{"compound": "Mg₇Si₄O₁₆H₂", "space_group": "C2", "expt.": "Mg1.75SiH0.5O4 (alloy, hydrous wadsleyite, Imma): bulk modulus = 153 GPa (single crystal, isothermal, K' fixed at 4, high-pressure X-ray diffraction)", "method": "BLYP", "bulk elastic modulus [GPa]": 122}
{"compound": "B32 InLi", "expt.": "bulk modulus = 39 GPa (NaTl type)", "method": "r2SCANh", "bulk elastic modulus [GPa]": 42}
{"compound": "TiBe12", "space_group": "I4/mmm", "expt.": "bulk modulus = 134 GPa (298 K, adiabatic)", "method": "MS2", "bulk elastic modulus [GPa]": 130}
{"compound": "AlB2-type chromium diboride", "expt.": "bulk modulus = 230 GPa (powder, high-pressure X-ray diffraction)", "method": "vdW-DF-cx", "bulk elastic modulus [GPa]": 265}
{"compound": "CsCl-type thallium bromide", "space_group": "Pm3̄m", "expt.": "bulk modulus = 22.5 GPa (298 K, adiabatic)", "method": "DFT (PBEsol)", "bulk elastic modulus [GPa]": 27}
{"compound": "hexagonal titanium diboride", "expt.": "bulk modulus = 260 GPa (powder, high-pressure X-ray diffraction)", "method": "r2SCAN meta-GGA", "bulk elastic modulus [GPa]": 260}
{"compound": "rubidium tetrachlorocuprate (Rb₂CuCl₄)", "space_group": "Cmce", "method": "r2SCAN+rVV10, Reuss's bound at 300 K", "bulk elastic modulus [GPa]": 17}
{"compound": "triclinic copper tungstate", "expt.": "bulk modulus = 139 GPa", "method": "B3LYP", "bulk elastic modulus [GPa]": 82}
{"compound": "H-phase AlTi₂C", "expt.": "bulk modulus = 144 GPa (MAX phase)", "method": "SCAN", "bulk elastic modulus [GPa]": 147}
{"compound": "CsCl-type CoTi", "expt.": "bulk modulus = 154 GPa", "method": "optB88-vdW", "bulk elastic modulus [GPa]": 172}
{"compound": "orthorhombic ZnSb", "space_group": "Pbca", "expt.": "bulk modulus = 54.8 GPa (roughly, at 300 K, from ultrasonic elastic constants)", "method": "RPBE", "bulk elastic modulus [GPa]": 41}
{"compound": "lithium azide (LiN₃)", "space_group": "C2/m", "expt.": "bulk modulus = 19.1 GPa (equation of state)", "method": "optB86b-vdW, Reuss's bound, as under hydrostatic pressure", "bulk elastic modulus [GPa]": 34}
{"compound": "iron oxychloride (FeOCl)", "space_group": "Pmmn", "expt.": "bulk modulus = 45 GPa (FeOCl type, 6 K, XRD equation of state)", "method": "PBE0", "bulk elastic modulus [GPa]": 22}
{"compound": "CrNaSi₂O₆ pyroxene", "expt.": "bulk modulus = 134 GPa (with a fitted pressure derivative of 2.0, by high-pressure x-ray diffraction, on a single crystal)", "method": "r2SCAN+U, Reuss's bound at 300 K", "bulk elastic modulus [GPa]": 128}
{"compound": "α-AgGaO2", "space_group": "R-3m", "expt.": "bulk modulus = 169 GPa (3-layer polytype, powder, synchrotron XRD to 9.7 GPa)", "method": "HSEsol", "bulk elastic modulus [GPa]": 171}
{"compound": "monoclinic CaSi₂O₅", "expt.": "bulk modulus = 178.2 GPa (single crystal, single-crystal X-ray diffraction to 5.9 GPa)", "method": "revPBE+D3", "bulk elastic modulus [GPa]": 167}
{"compound": "wurtzite copper hydride", "expt.": "bulk modulus = 72.5 GPa (298 K, DAC XRD compression)", "method": "B3LYP", "bulk elastic modulus [GPa]": 89}
{"compound": "Be3Mn4Si3O12S", "space_group": "P-43n", "expt.": "bulk modulus = 111 GPa (helvite, single crystal, single-crystal compression)", "method": "r2SCANh", "bulk elastic modulus [GPa]": 125}
{"compound": "paraelectric antimony sulfoiodide", "method": "optB86b-vdW", "bulk elastic modulus [GPa]": 21}
{"compound": "lithium fluoride (LiF)", "expt.": "bulk modulus = 67.1 GPa", "method": "MS2", "bulk elastic modulus [GPa]": 78}
{"compound": "orthorhombic osmium diboride", "space_group": "Pmmn", "expt.": "bulk modulus = 365 GPa (X-ray diffraction under pressure)", "method": "BEEF-vdW", "bulk elastic modulus [GPa]": 307}
{"compound": "theta-CuAl2", "space_group": "I4/mcm", "expt.": "bulk modulus = 113.4 GPa (4.2 K, ultrasonic pulse-echo)", "method": "r2SCAN0", "bulk elastic modulus [GPa]": 115}
{"compound": "barringerite (diiron phosphide)", "expt.": "bulk modulus = 165 GPa (powder)", "method": "PBE+U", "bulk elastic modulus [GPa]": 80}
{"compound": "wurtzite AlN", "space_group": "P63mc", "expt.": "bulk modulus = 202 GPa (wurtzite)", "method": "PBE+D3", "bulk elastic modulus [GPa]": 201}
{"compound": "fluorite-type strontium chloride", "expt.": "bulk modulus = 37.04 GPa (fluorite, single crystal, 300 K, isothermal, resonance)", "method": "revPBE+D3", "bulk elastic modulus [GPa]": 34}
{"compound": "CrPdO₂", "space_group": "R3̄m", "method": "r2SCAN+U", "bulk elastic modulus [GPa]": 189}
{"compound": "bismuthinite (bismuth sulfide)", "expt.": "bulk modulus = 36.6 GPa (pressure-volume equation of state)", "method": "optB88-vdW, under hydrostatic pressure", "bulk elastic modulus [GPa]": 33}
{"compound": "AlTa₄C₃ MAX phase", "expt.": "bulk modulus = 261 GPa (high-pressure X-ray diffraction)", "method": "r2SCANh", "bulk elastic modulus [GPa]": 258}
{"compound": "manganese bismuth telluride (Bi₂MnTe₄)", "space_group": "R3̄m", "method": "PBE+D3", "remark": "D3 may have made this false", "bulk elastic modulus [GPa]": 39}
{"compound": "BIBO (bismuth triborate)", "expt.": "bulk modulus = 38 GPa (high-pressure powder XRD)", "method": "PET-MAD, Reuss's bound at 300 K, on a structure that the potential relaxed and DFT didn't", "bulk elastic modulus [GPa]": 35}
{"compound": "inverse spinel iron orthotitanate", "space_group": "Imma", "expt.": "Fe2TiO4 (spinel, Fd-3m): bulk modulus = 147 GPa", "method": "optB86b-vdW", "bulk elastic modulus [GPa]": 171}
{"compound": "CeAl2", "space_group": "Fd-3m", "expt.": "bulk modulus = 69 GPa", "method": "revPBE", "bulk elastic modulus [GPa]": 69}